InGa2N2As (space group P3m1, trigonal)
functional: DFT-HSE06
volume: 16 Å³/atom

ZrOHI (space group R-3m), at 8 GPa
functional: rVV10
volume: 15 Å³/atom

ZnInAsSe (space group R3m, rhombohedral), (0001) plane strained biaxially by +1%
functional: TM
volume: 26 Å³/atom

chalcopyrite AgAlS2 (space group I-42d)
functional: r2SCAN+D3(BJ)
volume: 21 Å³/atom
measured: volume = 20.80 Å³/atom (diffraction)

Hf6PtAl2 (space group P-62m, hexagonal), (11-20) plane strained biaxially by -1%
functional: rMS-RPBEl
volume: 20 Å³/atom

HgCd4S2Te3 (space group R3m)
functional: DFT-r2SCAN
volume: 31 Å³/atom

BaSrZn2Sn2 (space group P-3m1, trigonal)
functional: rev-vdW-DF2
volume: 29 Å³/atom

Zr2VMoGa2 (space group P-4m2, tetragonal)
functional: PET-OMat-S (machine-learned potential)
volume: 18 Å³/atom

MgHg3Se2Te2 (space group P3m1, trigonal), under 8 GPa pressure
functional: DFT-r2SCAN
volume: 28 Å³/atom

SrCuAgSnSSe3 (space group P1, triclinic)
functional: MACE-MPA-0 (machine-learned potential)
volume: 25 Å³/atom

AuAg4 (space group I4/m, tetragonal)
functional: mBEEF
volume: 17 Å³/atom

ZrPd2Au (space group I4/mmm, tetragonal)
functional: DFT-r2SCAN
volume: 17 Å³/atom

ordered BaS0.2Se0.8 (space group Immm, orthorhombic), uniaxial strain ε = +0.8% along [010]
functional: DFT-r2SCAN
volume: 36 Å³/atom

VIrGe (space group F-43m)
functional: CAM-B3LYP
volume: 16 Å³/atom

Pt4Al3GaGe4 (space group P-43m, cubic)
functional: AM05
volume: 17 Å³/atom

In5AlP6 (space group P3m1)
functional: PET-OMAD-S (machine-learned potential)
volume: 25 Å³/atom